Simulation summary

Boltzmann equation in r²SCAN+D4 run on Bi10Te3 in #166 finished: relative coherence contribution to the lattice thermal conductivity at 300 K (BTE, r2SCAN) = 8.01 %, mode-averaged phonon linewidth normalized by frequency at 300 K in r2SCAN with van der Waals corrections = 1.4 %
Boltzmann equation in r²SCAN+rVV10 run on Cd2MgS4Zn in #82 finished: relative coherence contribution to the lattice thermal conductivity at 300 K (BTE, r2SCAN) = 1.00 %, κph anisotropy ratio (max/min, 300 K, r2SCAN-BTE) = 1.07, lowest directional κL at 300 K (r2SCAN, phonon BTE) = 7.70 W/m-K, r2SCAN Boltzmann-equation mean phonon linewidth relative to frequency at 300 K = 1.40 %, average κ_lat (r2SCAN+vdW, 300 K) = 8.06 W/m-K
Boltzmann equation in r²SCAN run on CuIn3Sb2Te2 in P-4m2 finished: relative coherence contribution to the lattice thermal conductivity at 300 K (BTE, r2SCAN) = 1.17 %, r2SCAN average phonon linewidth-to-frequency ratio at 300 K = 1.3 %
Boltzmann equation in r²SCAN run on NaGe2N3 in Cmc21 finished: relative coherence contribution to the lattice thermal conductivity at 300 K (BTE, r2SCAN) = 0.98 %, κph anisotropy ratio (max/min, 300 K, r2SCAN-BTE) = 1.31, lowest directional κL at 300 K (r2SCAN, phonon BTE) = 24.99 W/m-K, r2SCAN Boltzmann-equation mean phonon linewidth relative to frequency at 300 K = 0.73 %, average lattice thermal conductivity at 300 K from the Boltzmann transport equation with r2SCAN = 29.75 W/m-K, r2SCAN orientationally averaged lattice thermal conductivity κ_lat for 20 nm grains at 300 K = 6.8 W/m-K
Boltzmann equation in r²SCAN run on CaO4Te in #60 finished: relative coherence contribution to the lattice thermal conductivity at 300 K (BTE, r2SCAN) = 5.24 %, κph anisotropy ratio (max/min, 300 K, r2SCAN-BTE) = 1.83, lowest directional κL at 300 K (r2SCAN, phonon BTE) = 4.23 W/m-K, r2SCAN Boltzmann-equation mean phonon linewidth relative to frequency at 300 K = 1.53 %, average lattice thermal conductivity at 300 K from the Boltzmann transport equation with r2SCAN = 5.64 W/m-K, r2SCAN orientationally averaged lattice thermal conductivity κ_lat for 20 nm grains at 300 K = 2.19 W/m-K
Boltzmann equation in r²SCAN run on CaSnSr in #62 finished: relative coherence contribution to the lattice thermal conductivity at 300 K (BTE, r2SCAN) = 5.41 %, κph anisotropy ratio (max/min, 300 K, r2SCAN-BTE) = 1.18, lowest directional κL at 300 K (r2SCAN, phonon BTE) = 1.87 W/m-K, r2SCAN Boltzmann-equation mean phonon linewidth relative to frequency at 300 K = 1.33 %, average lattice thermal conductivity at 300 K from the Boltzmann transport equation with r2SCAN = 2.02 W/m-K
Boltzmann equation in r²SCAN+rVV10 run on Cu2InAlSe2S2 in P1 finished: relative coherence contribution to the lattice thermal conductivity at 300 K (BTE, r2SCAN) = 1.56 %, κph anisotropy ratio (max/min, 300 K, r2SCAN-BTE) = 1.07, lowest directional κL at 300 K (r2SCAN, phonon BTE) = 5.22 W/m-K, r2SCAN Boltzmann-equation mean phonon linewidth relative to frequency at 300 K = 2.61 %, average lattice thermal conductivity at 300 K from the Boltzmann transport equation with r2SCAN = 5.38 W/m-K
Boltzmann equation in r²SCAN+rVV10 run on wurtzite CdS in #186 finished: relative coherence contribution to the lattice thermal conductivity at 300 K (BTE, r2SCAN) = 0.42 %, r2SCAN+rVV10 anisotropy ratio (max/min) of the lattice thermal conductivity at 300 K = 1.08, smallest principal value of the lattice thermal conductivity tensor at 300 K from r²SCAN with van der Waals interactions = 10.42 W/m-K, mode-averaged phonon linewidth normalized by frequency at 300 K in r2SCAN with van der Waals corrections = 0.9 %, average lattice thermal conductivity at 300 K from the Boltzmann transport equation with r2SCAN = 10.70 W/m-K [experimental value: thermal conductivity 20 W/(m K) (300 K, approximate)]
Boltzmann equation in r²SCAN run on Mg3N4W in #31 finished: relative coherence contribution to the lattice thermal conductivity at 300 K (BTE, r2SCAN) = 1.00 %, κph anisotropy ratio (max/min, 300 K, r2SCAN-BTE) = 1.32, lowest directional κL at 300 K (r2SCAN, phonon BTE) = 31.68 W/m-K, r2SCAN Boltzmann-equation mean phonon linewidth relative to frequency at 300 K = 0.70 %, average lattice thermal conductivity at 300 K from the Boltzmann transport equation with r2SCAN = 37.40 W/m-K
Boltzmann equation in r²SCAN run on AgZn2InPo4 in I-42m finished: relative coherence contribution to the lattice thermal conductivity at 300 K (BTE, r2SCAN) = 2.97 %, r2SCAN Boltzmann-equation mean phonon linewidth relative to frequency at 300 K = 2.24 %
Boltzmann equation in r²SCAN run on B2CaGeO6 in #148 finished: relative coherence contribution to the lattice thermal conductivity at 300 K (BTE, r2SCAN) = 2.15 %, κph anisotropy ratio (max/min, 300 K, r2SCAN-BTE) = 1.85, lowest directional κL at 300 K (r2SCAN, phonon BTE) = 8.37 W/m-K, r2SCAN average phonon linewidth-to-frequency ratio at 300 K = 1.1 %, average lattice thermal conductivity at 300 K from the Boltzmann transport equation with r2SCAN = 13.09 W/m-K
Boltzmann equation in r²SCAN+rVV10 run on La2N2S in #15 finished: relative coherence contribution to the lattice thermal conductivity at 300 K (BTE, r2SCAN) = 3.71 %, κph anisotropy ratio (max/min, 300 K, r2SCAN-BTE) = 1.28, lowest directional κL at 300 K (r2SCAN, phonon BTE) = 3.69 W/m-K, r2SCAN Boltzmann-equation mean phonon linewidth relative to frequency at 300 K = 2.04 %, average lattice thermal conductivity at 300 K from the Boltzmann transport equation with r2SCAN = 4.19 W/m-K
Boltzmann equation in r²SCAN run on Ce3VO6 in R-3 finished: relative coherence contribution to the lattice thermal conductivity at 300 K (BTE, r2SCAN) = 5.68 %, r2SCAN Boltzmann-equation mean phonon linewidth relative to frequency at 300 K = 1.69 %
Boltzmann equation in r²SCAN run on Na5NbO5 in C2/c finished: relative coherence contribution to the lattice thermal conductivity at 300 K (BTE, r2SCAN) = 15.85 %, κL,max/κL,min (r2SCAN, 300 K) = 1.38, lattice thermal conductivity along the least conductive direction at 300 K (r2SCAN) = 2.77 W/m-K, r2SCAN average phonon linewidth-to-frequency ratio at 300 K = 3.2 %, average lattice thermal conductivity at 300 K from the Boltzmann transport equation with r2SCAN = 3.21 W/m-K
Boltzmann equation in r²SCAN run on C3Sc4 in #220 finished: relative coherence contribution to the lattice thermal conductivity at 300 K (BTE, r2SCAN) = 7.31 %, κph anisotropy ratio (max/min, 300 K, r2SCAN-BTE) = 1.00, lowest directional κL at 300 K (r2SCAN, phonon BTE) = 10.58 W/m-K, r2SCAN Boltzmann-equation mean phonon linewidth relative to frequency at 300 K = 1.03 %, average lattice thermal conductivity at 300 K from the Boltzmann transport equation with r2SCAN = 10.58 W/m-K, r2SCAN orientationally averaged lattice thermal conductivity κ_lat for 50 nm grains at 300 K = 7.3 W/m-K
Boltzmann equation in r²SCAN run on CaMgO4Si olivine finished: relative coherence contribution to the lattice thermal conductivity at 300 K (BTE, r2SCAN) = 6.24 %, κph anisotropy ratio (max/min, 300 K, r2SCAN-BTE) = 1.52, lowest directional κL at 300 K (r2SCAN, phonon BTE) = 5.08 W/m-K, r2SCAN Boltzmann-equation mean phonon linewidth relative to frequency at 300 K = 1.54 %, r²SCAN-calculated mean κph at 300 K = 6.81 W/m-K [experimental value: thermal conductivity 3.31 W/(m K) (polycrystal, 98.3% dense, 308 K, steady state on a machined disk)]